We ran r2SCAN+rVV10 on Sr₃InP₃ (space group Pnma) and found that its average volume per atom is 27 Å^3/atom. Measurements on Sr3InP3 (Pnma) find a volume of 27.47 Å³/atom (diffraction). When CdGa₂SnO₆ (space group R3) is calculated with HSE, the calculated Eg is 3.2 eV.